C7H5Br2NO2 (P-1), at 1 GPa; r²SCAN+D3(BJ); volume 11.3 Å³/atom [lab value: C7H5Br2NO2 (P-1) at ambient pressure: volume 12.35 Å³/atom (293 K, diffraction)]
nickel germanide Ni4Ge (P-1); DFT-r2SCAN; volume 11.0 Å³/atom